Q: What does BEEF-vdW give for α′-Ag$_3$In (Pm$\bar{3}$m, no. 221) (ε_[111] = -1%, uniaxial) (remark: doubtful: the k-mesh, or the interpolation on it, may be too coarse; without LO-TO splitting)?
A: The top optical phonon is 136 cm-1.

Q: What does OFR2 give for β-MoGe2 (I4/mmm) (+1.6% uniaxial strain along [001])?
A: The density of states within about 0.2 eV of the Fermi level is 0.241 states/eV per atom, the mean Fermi velocity is 3.911 10⁵ m/s, the energy relative to the unstrained cell is 3.952 meV/atom and the uniaxial stress, positive in tension is 4.673 GPa.

Q: What does HSE06 give for InGa3Sb3As (Pmm2)?
A: The volume is 29 Å³/atom.

Task: estimate the PET-OMat-S (machine-learned potential) result for Ca$_2$Au$_3$Ga (Cm, no. 8).
Answer: lowest optical phonon at the zone centre (negative if imaginary) 51.34 cm⁻¹

Measurements on MgTiO3 (R-3) find a volume of 10.25 Å³/atom (diffraction).
Task: estimate the PBEsol result for geikielite (MgTiO3) (R-3).
Answer: volume 10 Å³/atom

Task: estimate the PBEsol result for Ti$_2$Pt$_2$NiCuAl$_2$ (P$\bar{4}$m2, no. 115) (ε_[001] = -3%, uniaxial).
Answer: lowest optical phonon at the zone centre (negative if imaginary) -42.17 cm⁻¹

Task: estimate the HSE06 result for Na$_2$MgCl$_4$ (Cmmm, no. 65).
Answer: calculated band gap 6.7 eV

Experimentally, NaBr (Fm-3m) at ambient pressure has a band gap of 7.1 eV.
Task: estimate the GW (G₀W₀@PBEsol) result for rock salt NaBr (6 GPa).
Answer: calculated band gap 7.3 eV